Calculated properties

| crystal | space group | theory | Reuss bulk modulus at 300 K from a machine-learning interatomic potential [GPa] | lab value |
|---|---|---|---|---|
| Rb6MgF8 | Fm-3m | a learned potential, Reuss's bound at 300 K, on a structure that the potential relaxed and DFT didn't | 30.1 | - |
| Y8BP6 | Fm-3m | a learned potential, Reuss's bound at 300 K, on a structure that the potential relaxed and DFT didn't | 78.7 | - |
| CrO2 (chromium(IV) oxide) | Pbcn, no. 60 | a learned potential, Reuss's bound at 300 K, on a structure that the potential relaxed and DFT didn't | 232.0 | CrO2 (P42/mnm): bulk modulus 235 GPa (powder, high-pressure X-ray diffraction) |
| Be2SiO4 | R-3 | a learned potential, Reuss's bound at 300 K, on a structure that the potential relaxed and DFT didn't | 187.0 | bulk modulus 201 GPa (phenakite, single crystal, isothermal, single-crystal XRD compression) |
| CaHf3B8 | P6/mmm | a learned potential, Reuss's bound at 300 K, on a structure that the potential relaxed and DFT didn't | 206.2 | - |
| Sn3N4 (tritin tetranitride) | Fd-3m, no. 227 | a learned potential, Reuss's bound at 300 K, on a structure that the potential relaxed and DFT didn't | 188.1 | bulk modulus 149 GPa (γ, spinel, equation of state) |
| π-terbium borate | C2/c, no. 15 | a learned potential, Reuss's bound at 300 K, on a structure that the potential relaxed and DFT didn't | 166.1 | - |
| CoMnAs | F-43m, no. 216 | a learned potential, Reuss's bound at 300 K, on a structure that the potential relaxed and DFT didn't | 116.3 | - |
| SnCu | P63/mmc, no. 194 | a learned potential, Reuss's bound at 300 K, on a structure that the potential relaxed and DFT didn't | 83.0 | - |
| PdZr6As2 | P-62m, no. 189 | a learned potential, Reuss's bound at 300 K, on a structure that the potential relaxed and DFT didn't | 130.8 | - |
| SnHg2Cu4 | Cmcm, no. 63 | a learned potential, Reuss's bound at 300 K, on a structure that the potential relaxed and DFT didn't | 88.7 | - |
| PbNi2Mg | Fm-3m, no. 225 | a learned potential, Reuss's bound at 300 K, on a structure that the potential relaxed and DFT didn't | 97.4 | - |
| Al6Ga6Nd4Na | Im-3m, no. 229 | a learned potential, Reuss's bound at 300 K, on a structure that the potential relaxed and DFT didn't | 62.0 | - |
| ZrSc2S5 | C2/m, no. 12 | a learned potential, Reuss's bound at 300 K, on a structure that the potential relaxed and DFT didn't | 45.2 | - |
| CaAl4O7 | C2/c | a learned potential, Reuss's bound at 300 K, on a structure that the potential relaxed and DFT didn't | 122.5 | bulk modulus 123 GPa (single crystal, high-pressure synchrotron single-crystal X-ray diffraction) |
| Re6Pb4O19 | I23, no. 197 | a learned potential, Reuss's bound at 300 K, on a structure that the potential relaxed and DFT didn't | 126.5 | - |